Calculated properties

ZrTiCu2 (space group P4/mmm)
functional: EAM (force field)
arithmetic mean of the Voigt and Reuss shear moduli: 41.23 GPa
polycrystalline Young's modulus (Hill): 110.9 GPa
single-crystal elastic constant C11: 137.6 GPa
single-crystal elastic constant C12: 112.5 GPa
single-crystal elastic constant C13: 105.3 GPa
single-crystal elastic constant C33: 149.6 GPa

(100) TiSnO4 surface (space group I-4m2), d_slab = 5.8 Å
functional: GGA-PBE
valence band maximum below the vacuum level: 6.34 eV

hexagonal VSi2
functional: GGA-PBE
near-Fermi-level density of states (DOS, window half-width ≈ 0.2 eV): 0.576 states/eV per atom

YScAlN3 (space group C2/m)
functional: GGA-PBE
calculated bandgap: 0.44 eV

(110) B1 RbH surface, d_slab = 12.6 Å
functional: HSE06@PBE
electron affinity (EA): 0.76 eV

(001) InTaS2Se2 surface (space group P2_1/c), d_slab = 9.5 Å
functional: r²SCAN
electron affinity (EA): 4.74 eV

TaNbTe4Se4 (space group P2)
functional: HSE
calculated bandgap: 0.00 eV

Cs2AgInBr6 (space group I4/mmm), I at the Br position, 1 in every 18 substituted
functional: GGA-PBE
lattice constant a: 7.968 Å
c-axis lattice parameter: 11.29 Å
mean dopant–neighbour distance over the 2 closest atoms: 2.911 Å
change in cell volume per atom: 1.727 %

Au5CuSn6 (space group R-3)
functional: GGA-PBEsol
near-Fermi-level density of states (DOS, window half-width ≈ 0.4 eV): 0.333 states/eV per atom

(110) Fe2CoNi surface (space group P4/mmm), d_slab = 8.2 Å
functional: GGA-PBE
work function φ: 4.73 eV

HfTiN2 (space group P-6m2), neutral H interstitial, supercell of 36 atoms
functional: GGA-PBEsol
largest displacement of a host atom: 0.052 Å

(0001) hcp Li surface, d_slab = 12.7 Å
functional: LDA
near-Fermi-level density of states (DOS, window half-width ≈ 0.2 eV): 0.531 states/eV per atom

(100) HfThSi2O8 surface (space group I-4m2), d_slab = 6.9 Å
functional: HSE
calculated lowest direct bandgap: 5.773 eV

CoAuSe4 (space group P2_1/c)
functional: GGA-PBE
near-Fermi-level density of states (DOS, window half-width ≈ 0.4 eV): 0.529 states/eV per atom

(010) MnFe3 surface (space group Cmmm), d_slab = 3.9 Å
functional: GGA-PBEsol
remark: doubtful
magnetic moment: 1.65 μB/atom

Cs2ClBr (space group P4/mmm), neutral Cs-site vacancy, 32-site supercell, all Δμ = 0 relative to the elemental phases
functional: LDA
remark: doubtful: it includes the strain energy of another functional's geometry
defect formation energy: 4.84 eV

(10-10) ZnO surface, d_slab = 5.6 Å
functional: HSE06@PBE
valence band maximum below the vacuum level: 7.37 eV
measured: ionisation energy 7.82 eV ((10-10) face)

SnGeSi4 (space group Imm2)
functional: GGA-PBEsol
remark: doubtful: the gap is so narrow that the bands may be inverted
conduction-band effective mass: 0.28 m_e

(10-10) h-BN-type MgO surface, d_slab = 12.1 Å
functional: HSE06@PBE
electron affinity (EA): 1.88 eV
measured: MgO (Fm-3m): electron affinity 0.85 eV

In5GaTe3Se3 (space group Cm), free-standing 2D crystal, 2 layers thick
functional: r2SCAN+D3(BJ)
remark: doubtful
valence band maximum below the vacuum level: 5.49 eV

Cd8Se3STe4 (space group P3m1)
functional: SevenNet-0 (machine-learned potential)
formation energy from the elements: -0.54 eV per atom

α-GeSe (space group Pnma), free-standing 2D crystal, 3 layers thick
functional: LDA
direction-averaged hole mass mh (harmonic mean): 0.291 m_e

(0001) corundum-type In2O3 surface (space group R-3c), d_slab = 4.9 Å
functional: HSE06@PBE
electron affinity (EA): 4.08 eV
measured: In2O3 (Ia-3): electron affinity 4.5 eV

CoCuGaAs (space group Pmn21), (010) surface, 17.3 Å film
functional: RPBE
calculated bandgap: 0.00 eV

BaSeS3 (space group P21/m), (100) surface, 21.7 Å film
functional: PET-OMat-S (machine-learned potential)
surface energy per unit area: 0.22 J/m²

Co, (0001) film, about 14 Å thick, with Fe for the outermost Co
functional: r²SCAN
magnetic moment: 2.09 μB/atom

Ta3SeS3 (space group Cm)
functional: MACE-MPA-0 (machine-learned potential)
arithmetic mean of the Voigt and Reuss shear moduli: 61.07 GPa
polycrystalline Young's modulus (Hill): 155.9 GPa
ω_max(Γ) of the simulation cell: 363.6 1/cm

Sn2S2SeTe (space group P1), As at the S position (site 4 of 4), 1 in every 8 substituted
functional: rVV10
ΔE_sub: 0.95 eV

GeBi2Se2Te2 (space group R3m), free-standing 2D crystal, layer count 1
functional: rev-vdW-DF2
average distance from each atom to its closest neighbor: 2.940 Å
vertical distance between the top and bottom atoms: 10.79 Å
lattice constant a: 4.196 Å

(110) RhTaO4 surface (space group I4_1md), d_slab = 4.7 Å
functional: BLYP
valence band maximum below the vacuum level: 6.98 eV

TiNbCo3Al3 (space group R-3m)
functional: GGA-PBEsol
lattice constant a: 5.355 Å
c-axis lattice parameter: 12.73 Å

TiZrCN (space group P4/mmm)
functional: r²SCAN
volume: 11.4 Å^3/atom